We ran DFT (r2SCAN) on IrAsTe in Pmn2_1, #31 (+2% biaxial strain in the (100) plane) and found that its volume per atom is 21.2 A^3/atom. When AuCl in I41/amd is calculated with DFT (r2SCAN), the volume per atom is 25.7 A^3/atom. We ran DFT (PBEsol) on LaRh2GeP in I4mm, #107 and found that its volume per atom is 17.1 A^3/atom. We ran hybrid DFT (HSE06) on Ba3SrSi2S8 in C2, #5 and found that its volume per atom is 27.8 A^3/atom. We ran DFT (r2SCAN) on Hg6S4SeTe in P3m1 and found that its volume per atom is 28.1 A^3/atom. When intermetallic Ti4RhAu in P4/mmm, #123 is calculated with WC, the volume per atom is 15.8 A^3/atom. We ran DFT (PBEsol) on intermetallic MgAgInSn in Cm, #8 and found that its volume per atom is 23.6 A^3/atom. When L12 TiRh3 is calculated with BLYP, the volume per atom is 14.9 A^3/atom. When TiRh3 (Pm-3m) is measured, the volume is 13.96 Å³/atom (diffraction). When BiP3 (bismuth phosphide) in R3, #146 is calculated with DFT (PBEsol), the volume per atom is 23.1 A^3/atom. We ran r²SCAN+SOC on intermetallic SrYGa4 in I-4m2, #119 and found that its volume per atom is 22.8 A^3/atom. When intermetallic SrMg2Cu in R3m, #160 is calculated with SevenNet-l3i5 (machine-learned potential), the volume per atom is 27.2 A^3/atom. We ran r²SCAN+rVV10 on HfZrSnSe6 (hafnium zirconium tin selenide) in R3, #146 and found that its volume per atom is 26.0 A^3/atom. When platinum monogermanide in P2_13, #198 is calculated with vdW-DF-cx, the volume per atom is 16.4 A^3/atom. As measured, PtGe (Pnma) has a volume of 16.08 Å³/atom (diffraction). We ran DFT (r2SCAN) on rhombohedral BiAlO3 in R3c (+1.6% biaxial strain in the (11-20) plane) and found that its volume per atom is 11.4 A^3/atom. We ran r²SCAN+SOC on W3V2C5 (tungsten vanadium carbide) in P-6m2, #187 and found that its volume per atom is 10.0 A^3/atom. When Zr4CN3 in P2/m, #10 is calculated with WC, the volume per atom is 12.2 A^3/atom. When Ba4CaO5 in I4/m is calculated with DFT (PBEsol), the volume per atom is 19.2 A^3/atom. We ran WC on SiSn in Pmma, #51 and found that its volume per atom is 27.2 A^3/atom. When Co2CuAl3 in Cmmm is calculated with hybrid DFT (HSE06), the volume per atom is 11.7 A^3/atom. When MgZnSe2 (magnesium zinc selenide) in P-4m2, #115 (at 6 GPa) is calculated with LAK, the volume per atom is 23.0 A^3/atom. We ran DFT-LDA on CaMg2Te3 in C2/m and found that its volume per atom is 26.7 A^3/atom. We ran HSEsol on Mo4B2SnGe in P-6m2, #187 and found that its volume per atom is 13.8 A^3/atom. When SrTaNO2 in P4mm, #99 is calculated with DFT (PBEsol), the volume per atom is 13.3 A^3/atom. When Ni2PtAg3Bi6 in R-3 is calculated with PET-OMat-S (machine-learned potential), the volume per atom is 23.9 A^3/atom.